When half-Heusler TiPtGe (uniaxial strain ε = +2% along [001]) is calculated with PET-OMat-S (machine-learned potential), the E_strain is 2.177 meV per atom and the stress along the uniaxial loading direction (positive for tension) is 1.992 GPa.

When monoclinic Co2NiSi3P6 in C2, no. 5 (under 4 GPa pressure) is calculated with DFT (PBEsol), the theoretical energy gap is 0.0 eV.

We ran mTASK on hexagonal CdO (cadmium oxide) in P6_3mc, no. 186 and found that its theoretical energy gap is 1.0 eV. When CdO (Fm-3m) is measured, the optical gap is 2.3 eV (direct).

When CaTa2O6 in P4/mmm is calculated with MACE-MPA-0 (machine-learned potential), the V/N is 14 Å3/atom. When CaTa2O6 (Pnma) is measured, the volume is 12.41 Å³/atom (diffraction).